Computed values

monoclinic Si2GeO6 in #5, -3% biaxial strain in (001), no Poisson relaxation | PBEsol | mean distance to the nearest neighbour 1.648 Å | shortest distance from Ge to its first shell of neighbours 1.755 Å | longest distance from Ge to its first shell of neighbours 1.759 Å
Ga4B3P7 in Cm, -1.5% uniaxial strain along [001] | LDA | mean electron effective mass 0.35 m_e
trigonal MoWS3Se in #156, under biaxial strain of +2% in the (0001) plane | PBE+D3(BJ) | strain normal to the (0001) plane -0.674 %
monoclinic AlGa3P4 in #8, under biaxial strain of -1.5% in the (001) plane | PBE (remark: doubtful) | mean electron effective mass 0.20 m_e
cubic Zn4Te3Se in #221 | SevenNet-l3i5 (machine-learned potential) | bulk modulus 57 GPa
orthorhombic NbTiZr2C2Si2 in #25, under biaxial strain of +1.6% in the (010) plane | MACE-MPA-0 (machine-learned potential) | energy relative to the unstrained cell 5.142 meV/atom | mean in-plane stress, positive in tension 3.293 GPa
orthorhombic Sn3HfO8 in #65 | PBE (remark: without LO-TO splitting) | highest zone-center phonon frequency 729 cm-1
Cd6S5Se in P3m1 | PBE+D3(BJ) | mean electron effective mass 0.10 m_e
hexagonal BN, -2.4% uniaxial strain parallel to [1-100] | SCAN (remark: doubtful: the cells may differ in a second way, such as a distortion that only some of them made, so their differences needn't come from the stated change) | calculated smallest direct gap 4.098 eV; vs measured: BN (hexagonal (h-BN), P63/mmc): smallest direct gap 6.4 eV (film, 300 K, photocurrent spectroscopy)
Bi4Sb2Te9, sheet, -1% biaxial strain in its plane | PBEsol | energy relative to the unstrained cell 1.506 meV/atom | mean in-plane stress, positive in tension -0.762 N/m
berlinite (AlPO4) in #152 | r2SCAN | lattice constant a 4.951 Å | lattice constant c 10.97 Å | density 2.610 g/cm³ | shortest distance from Al to its first shell of neighbours 1.735 Å | longest distance from Al to its first shell of neighbours 1.742 Å; vs measured: a = 4.927, c = 10.918 Å (α-quartz structure, 173 K, diffraction), density 2.56 g/cm³ (berlinite)
rutile MoO2 in #136 | rev-vdW-DF2 | volume 11.0 Å³/atom; vs measured: volume 11.02 Å³/atom (diffraction)
rhombohedral SnTiBiLiO6 in #146, +0.75% uniaxial strain parallel to [11-20] | PET-OMat-S (machine-learned potential) | volume 12.4 Å³/atom
orthorhombic CoFeAs2 in #31, under biaxial strain of +2.4% in the (001) plane | PET-OMAD-S (machine-learned potential) | volume 13.2 Å³/atom
zinc-blende GeC | PBEsol (remark: without LO-TO splitting) | highest zone-center phonon frequency 660 cm-1
L12 SnPt3 in #221 | r2SCAN | density of states at the Fermi level 0.298 states/eV per atom | mean Fermi velocity 3.141 10⁵ m/s